Relaxed structures from a DFT study of As on Mg's site in MgO (Fm-3m)

They can include metastable forms and reference structures, such as a clean host or a free molecule. Learned potentials proposed many of the starting structures, and made any amorphous part.

A periodic cell (AsMg38O39, charge -1), relaxed in r2SCAN with forces of up to 0.47 eV/Å left:
78
Lattice="-6.306 4.204 6.306 -6.306 -6.306 4.204 6.306 4.204 6.306" pbc="T T T"
Mg -2.151 -0.002 2.019
O -2.109 -2.095 2.08
O -0.003 -0.003 2.203
Mg -4.162 -4.285 4.194
O -4.198 -2.11 4.194
Mg -2.109 -2.088 4.186
Mg -4.203 0.004 4.212
O -2.115 -0.004 4.192
Mg -0.003 -0.003 4.217
O -4.201 2.11 4.205
Mg -2.094 2.09 4.194
O -0.003 2.094 4.191
Mg 2.089 2.09 4.194
Mg -6.309 -4.206 6.296
O -4.201 -4.221 6.286
O -6.309 -2.107 6.273
Mg -4.203 -2.114 6.279
O -2.115 -2.107 6.3
Mg -6.309 -0.025 6.298
O -4.197 -0.001 6.298
Mg -2.109 -0.022 6.305
O -0.003 -0.028 6.298
O -6.304 1.989 6.299
O -2.035 2.04 6.302
Mg -0.002 2.046 6.301
O 2.032 2.042 6.302
Mg -4.159 2.171 6.299
O -3.72 4.195 6.296
O -8.343 -2.111 8.342
Mg -6.309 -2.109 8.347
O -4.274 -2.111 8.342
Mg -4.16 4.201 8.324
Mg -8.4 -0.002 8.39
O -6.309 0.001 8.395
Mg -4.217 -0.002 8.391
O -2.111 -0.014 8.411
Mg -0.003 -0.006 8.399
Mg -6.307 2.1 8.399
O -4.2 2.109 8.387
Mg -2.094 2.097 8.407
O -0.002 2.093 8.403
Mg 2.089 2.097 8.408
Mg -2.151 -2.106 8.473
O -2.036 4.206 8.456
Mg -0.002 4.204 8.45
O 2.032 4.205 8.455
As -12.596 -2.102 10.507
Mg -8.218 -2.106 10.501
O -6.309 -2.106 10.501
Mg -4.4 -2.106 10.501
O -2.59 -2.102 10.499
Mg -2.153 -0.075 10.5
Mg -6.308 0.048 10.498
O -8.343 0.052 10.496
O -4.275 0.054 10.496
O -0.008 0.107 10.5
O -6.309 2.122 10.5
Mg -4.203 2.116 10.493
O -2.115 2.096 10.5
Mg -0.003 2.12 10.5
O -4.197 4.201 10.499
Mg -2.109 4.209 10.519
O -0.003 4.202 10.524
O -2.109 6.316 10.512
Mg -0.001 6.303 10.504
Mg -8.4 0.005 12.604
O -6.309 0 12.608
Mg -4.217 0.004 12.604
O -2.11 -0.016 12.593
Mg -6.309 2.097 12.582
O -4.197 2.098 12.607
Mg -2.109 2.09 12.586
Mg -4.202 4.183 12.612
O -2.114 4.204 12.604
Mg -2.149 6.378 12.604
O -6.309 2.098 14.597
O -4.201 4.189 14.718
Mg -4.16 2.096 14.78

A periodic cell (AsMg38O39, charge -1), relaxed in r2SCAN with forces of up to 0.17 eV/Å left:
78
Lattice="-6.306 4.204 6.306 -6.306 -6.306 4.204 6.306 4.204 6.306" pbc="T T T"
As -0.325 0.115 0.41
O -2.118 -2.084 2.102
Mg -2.2 0.028 2.126
O 0.345 -0.046 2.34
Mg -4.185 -4.266 4.204
O -4.212 -2.099 4.188
Mg -2.11 -2.097 4.185
Mg -4.223 0.017 4.218
O -2.102 0.01 4.188
O -4.225 2.111 4.223
Mg -2.113 2.118 4.215
O 0.003 2.105 4.206
Mg 2.119 2.096 4.186
Mg 0.048 0.004 4.255
O -2.123 -2.095 6.246
O -4.177 -4.197 6.285
O -6.321 -2.101 6.288
Mg -4.215 -2.109 6.268
Mg -6.312 -0.024 6.319
O -4.202 0.005 6.29
Mg -2.102 0.007 6.289
O 0.007 0.005 6.278
O -2.061 2.076 6.295
Mg 0.006 2.076 6.305
O 2.071 2.073 6.309
Mg -4.218 2.165 6.319
O -3.926 4.203 6.314
O 0.007 4.193 6.292
Mg -6.306 -4.191 6.353
O -6.358 1.979 6.362
O -4.274 -2.107 8.313
Mg -2.095 -2.112 8.298
O -8.375 -2.1 8.382
Mg -6.309 -2.105 8.373
Mg -0.004 -0.066 8.398
Mg -8.403 -0.006 8.406
O -6.3 -0.011 8.42
Mg -4.192 -0.016 8.383
O -2.092 0 8.382
Mg -6.273 2.079 8.436
O -4.155 2.067 8.4
Mg -2.075 2.078 8.395
O 0.006 2.092 8.405
Mg 2.084 2.089 8.409
Mg -4.057 4.193 8.384
O -2.035 4.191 8.423
Mg 0.006 4.21 8.422
O 2.073 4.21 8.406
O -2.404 -2.153 10.205
Mg -8.317 -2.11 10.487
Mg -4.293 -2.113 10.457
O -8.366 0.024 10.494
Mg -6.297 0.007 10.499
O -4.227 0.011 10.499
Mg -2.156 -0.023 10.503
O -0.014 0.107 10.533
O -6.296 2.096 10.506
Mg -4.179 2.115 10.494
O -2.097 2.095 10.501
Mg -0.009 2.129 10.505
Mg -2.077 4.206 10.522
O 0.005 4.208 10.518
O -2.093 6.283 10.468
Mg -0.014 6.372 10.54
O -4.124 4.204 10.562
Mg -6.293 2.095 12.544
Mg -8.383 -0.001 12.586
O -6.301 -0.019 12.581
Mg -4.231 0.024 12.617
O -2.15 0.027 12.644
O -4.19 2.1 12.588
Mg -2.119 2.1 12.611
Mg -4.191 4.184 12.62
O -2.105 4.194 12.626
Mg -2.142 6.307 12.587
O -6.324 2.102 14.479
O -4.21 4.191 14.725
Mg -4.257 2.099 14.775

A periodic cell (AsMg38O39, charge -2, atomic moments summing to 0.7 μB), relaxed in r2SCAN with forces of up to 0.21 eV/Å left:
78
Lattice="-6.306 4.204 6.306 -6.306 -6.306 4.204 6.306 4.204 6.306" pbc="T T T"
O -2.068 -2.108 2.108
Mg -2.047 0.007 2.111
O 0.018 0.013 2.27
Mg -4.229 -4.267 4.202
O -4.147 -2.093 4.202
Mg -2.071 -2.111 4.197
Mg -4.149 -0.017 4.224
O -2.063 -0.025 4.232
Mg 0.036 -0.009 4.232
O -4.09 2.018 4.226
Mg -2.054 2.077 4.217
O 0.034 2.105 4.226
Mg 2.126 2.081 4.216
Mg -6.286 -4.243 6.306
O -4.164 -4.21 6.318
O -6.278 -2.081 6.35
Mg -4.189 -2.128 6.287
O -2.07 -2.111 6.32
Mg -6.282 -0.08 6.341
O -4.166 -0.051 6.305
Mg -2.097 0.005 6.31
O 0.025 -0.021 6.322
O -6.264 1.819 6.328
O -2.027 2.084 6.301
Mg 0.034 2.083 6.301
O 2.101 2.069 6.312
Mg -4.225 2.154 6.296
O -3.887 4.192 6.32
Mg -1.986 4.205 6.318
O 0.03 4.184 6.3
Mg 2.038 4.206 6.34
O 3.925 4.203 6.469
Mg -6.282 2.169 8.341
Mg -4.234 4.213 8.34
O -8.332 -2.108 8.385
Mg -6.28 -2.114 8.402
O -4.222 -2.112 8.399
Mg -2.215 -2.057 8.402
Mg -8.367 0.009 8.409
O -6.284 -0.028 8.445
Mg -4.219 0.033 8.394
O -2.189 0.106 8.355
Mg -0.024 0.123 8.399
O -4.204 2.133 8.397
Mg -2.112 2.14 8.393
O 0.026 2.133 8.389
Mg 2.148 2.108 8.41
O -2.048 4.207 8.439
Mg 0.025 4.198 8.419
O 2.08 4.191 8.466
As -0.173 -1.914 9.774
O -8.354 0.024 10.507
Mg -6.276 0.011 10.494
O -4.207 0.023 10.497
Mg -2.067 -0.02 10.494
O -6.276 2.095 10.51
Mg -4.166 2.11 10.488
O -2.09 2.132 10.487
Mg 0.024 2.178 10.517
O -4.173 4.209 10.526
Mg -2.1 4.208 10.521
O 0.02 4.171 10.505
Mg 0.054 6.191 10.544
O -2.085 6.307 10.512
O 0.025 0.293 10.662
O -6.283 -0.079 12.541
Mg -6.253 2.065 12.522
O -4.101 2.096 12.539
Mg -8.37 -0.012 12.612
Mg -4.178 -0.004 12.625
O -2.08 0.001 12.634
Mg -2.061 2.083 12.586
Mg -4.162 4.18 12.627
O -2.093 4.181 12.619
Mg -2.016 6.362 12.616
O -5.907 1.738 14.339
Mg -4.052 2.071 14.739
O -4.174 4.207 14.715

A periodic cell (AsMg79O80, charge -2, atomic moments summing to 0.7 μB), relaxed in r2SCAN:
160
Lattice="-4.204 8.408 8.408 -8.408 8.408 -4.204 -4.204 -8.408 8.408" pbc="T T T"
Mg -8.415 6.364 -2.179
O -4.242 4.24 -2.106
O -6.32 6.314 -2.109
O -8.422 8.417 -1.94
O -4.258 2.136 -0.008
Mg -2.088 2.09 -0.014
Mg -8.417 4.213 -0.007
O -6.321 4.219 -0.003
Mg -4.219 4.211 -0.008
Mg -10.499 6.31 -0.011
O -8.415 6.293 0.018
Mg -6.327 6.319 -0.017
Mg -8.408 8.405 0.023
O -10.507 12.6 0
Mg -6.309 0.002 2.108
O -4.269 0.002 2.148
Mg -2.072 0.011 2.098
O -10.507 2.119 2.096
Mg -8.407 2.112 2.117
O -6.313 2.112 2.101
Mg -4.204 2.094 2.087
O -2.122 2.12 2.123
Mg -10.506 4.211 2.113
O -8.407 4.211 2.102
Mg -6.309 4.209 2.099
O -4.213 4.189 2.082
O -10.509 6.315 2.102
Mg -8.405 6.301 2.102
O -6.313 6.31 2.097
Mg -10.513 8.407 2.095
O -8.407 8.406 2.107
Mg -6.306 8.405 2.097
O -10.511 10.494 2.098
Mg -8.402 10.511 2.099
Mg -10.487 12.585 2.11
O -4.208 6.222 4.117
O -2.109 -4.205 4.206
Mg -6.295 -2.11 4.198
O -4.2 -2.098 4.199
O -10.225 -0.016 4.216
Mg -8.319 -0.002 4.223
O -6.291 0.001 4.218
Mg -4.207 0.001 4.196
O -2.125 -0.001 4.226
Mg -10.582 2.038 4.201
O -8.376 2.127 4.203
Mg -6.303 2.115 4.203
O -4.21 2.096 4.199
Mg -2.1 2.099 4.198
O -10.489 4.247 4.2
Mg -8.413 4.199 4.208
O -6.311 4.202 4.202
Mg -4.199 4.183 4.179
Mg -12.62 4.312 4.236
Mg -10.496 6.313 4.205
O -8.401 6.315 4.202
Mg -6.285 6.303 4.212
O -10.512 8.407 4.191
Mg -8.415 8.409 4.192
O -6.307 8.415 4.208
Mg -10.502 10.501 4.198
O -8.418 10.502 4.187
Mg -12.613 12.513 4.214
O -10.486 12.557 4.204
O -12.599 14.419 4.215
O -12.626 2.417 4.352
Mg -10.574 0.003 6.231
Mg -6.345 -4.162 6.307
O -4.212 -4.147 6.289
Mg -8.432 -2.081 6.29
O -6.304 -2.086 6.307
Mg -4.203 -2.087 6.295
O -8.372 0.002 6.337
Mg -6.305 0.002 6.317
O -4.208 0 6.306
Mg -12.625 2.072 6.303
O -10.507 2.101 6.312
Mg -8.423 2.091 6.293
O -6.307 2.094 6.307
Mg -4.207 2.089 6.29
O -4.205 4.139 6.274
Mg -10.525 4.194 6.295
O -8.415 4.199 6.304
Mg -6.316 4.195 6.315
Mg -4.175 6.173 6.332
Mg -12.615 6.319 6.328
O -10.511 6.314 6.301
Mg -8.413 6.297 6.317
O -6.322 6.299 6.298
O -12.593 8.411 6.287
Mg -10.519 8.41 6.294
O -8.46 8.417 6.283
Mg -6.442 8.464 6.306
Mg -12.618 10.504 6.32
O -10.525 10.509 6.301
Mg -8.449 10.55 6.306
O -12.62 12.568 6.333
Mg -10.536 12.632 6.289
O -12.612 4.271 6.358
O -14.629 8.413 8.324
O -6.343 -4.152 8.404
O -8.424 -2.092 8.404
Mg -6.326 -2.09 8.407
O -4.204 -2.068 8.406
O -10.502 0.001 8.427
Mg -8.426 0.001 8.396
O -6.303 0.002 8.412
Mg -4.202 0.001 8.404
O -12.612 2.115 8.431
Mg -10.516 2.092 8.397
O -8.416 2.098 8.409
Mg -6.325 2.095 8.405
O -4.208 2.071 8.405
Mg -12.614 4.205 8.41
O -10.507 4.193 8.409
Mg -8.407 4.206 8.402
O -6.335 4.164 8.403
O -12.597 6.309 8.416
Mg -10.516 6.289 8.405
O -8.445 6.284 8.402
Mg -6.241 6.374 8.401
Mg -12.596 8.407 8.399
O -10.53 8.412 8.399
Mg -8.512 8.415 8.432
Mg -14.715 10.494 8.418
O -12.609 10.515 8.416
Mg -10.527 10.534 8.409
O -6.617 8.421 8.555
Mg -6.298 -4.205 10.504
Mg -8.409 -2.127 10.49
O -6.305 -2.096 10.498
O -8.405 0 10.492
Mg -6.288 -0.002 10.495
O -10.502 2.095 10.513
Mg -8.406 2.109 10.504
O -6.312 2.1 10.505
O -12.584 4.178 10.508
Mg -10.502 4.199 10.505
O -8.406 4.202 10.51
Mg -6.296 4.211 10.496
O -14.62 6.209 10.522
Mg -12.588 6.281 10.524
O -10.503 6.298 10.506
Mg -8.398 6.32 10.491
O -6.309 6.297 10.515
Mg -14.586 8.379 10.54
O -12.555 8.408 10.487
Mg -8.382 -0.024 12.52
Mg -6.315 -2.097 12.631
Mg -10.521 2.117 12.611
O -8.413 2.105 12.617
Mg -12.618 4.211 12.61
O -10.501 4.216 12.596
Mg -8.404 4.22 12.597
O -12.561 6.279 12.616
Mg -14.765 6.352 12.597
O -8.026 -0.385 14.333
O -10.63 2.223 14.658
Mg -8.464 2.241 14.718
As -8.605 0.193 16.075
